Formula, Space group, Case, Theory, Remark, Ionization energy [eV], experiment
Ba2Ca2SbBiS (100), I4mm, t_film = 10.4 Å, HSE06, -, 3.1, -
TeAsCl, P3m1, "sheet, 2 layers", MS0, doubtful, 4.0, -
TlO4Br, Pnma, "(001) surface, 3.8 Å film", sX-LDA, -, 8.7, -
Rb2LiAlH6, Fm-3m, "(110) surface, 11.3 Å film", TM, -, 4.4, -
NiAgRb2F6 (110), Fm-3m, t_film = 5.9 Å, HSE06, -, 7.1, -
ScBiSb2Se6, Cm, "sheet, 1 layer", HISS, doubtful, 5.9, -
CdBr2, P63mc, "sheet, 2 layers", vdW-DF-cx, -, 7.3, -
ordered Sc0.6Ga0.4N (001), Immm, t_film = 7.7 Å, rMS-RPBEl, -, 2.6, -
In2S3 (11-20), R-3c, t_film = 6.6 Å, PBEsol, -, 6.1, -
LaCO (010), C2/m, t_film = 4.0 Å, optB88-vdW, -, 5.2, -
MnScCsBr6 (11-20), P312, t_film = 13.6 Å, optB88-vdW, -, 6.0, -
ZrS2, -, "selenium-on-sulfur substitution (SeS) in a sheet, 3.12% Se doping", PBEsol, -, 6.3, -
AuRbTe (11-20), P63/mmc, t_film = 7.0 Å, MGGAC, -, 4.7, -
PbCd2SeTe2, Cm, "(010) surface, 6.8 Å film", HSE06, -, 5.4, -
Li2HCl (11-20), R-3m, t_film = 15.0 Å, HSE06@PBE, -, 6.2, -
SnS (100), I4/m, t_film = 11.1 Å, PBEsol, -, 5.2, "SnS (orthorhombic (GeS-type, Pnma)): ionisation energy = 4.87 eV ((100) face, XPS secondary cut-off)"
KMg2Cd2As3, R-3m, "(11-20) surface, 11.0 Å film", HSE06, -, 4.7, -
RuSe2 (001), Pa-3, t_film = 9.0 Å, AM05, -, 4.8, -
Y2CS (11-20), P63/mmc, t_film = 5.5 Å, LDA, -, 3.6, -
Sn3Sr2O8 (110), C2/m, t_film = 16.7 Å, HISS, -, 7.1, -
BaScAgS2Se, Cmcm, "(110) surface, 7.7 Å film", r2SCAN, -, 4.7, -
NaO2Br (010), P21/c, t_film = 11.3 Å, PBEsol, -, 4.7, -
MoW2S6, Cm, "ultrathin sheet, 2L", rev-vdW-DF2, doubtful, 5.6, -
YInSe3, P21/m, "(010) surface, 4.1 Å film", r2SCAN, -, 5.9, -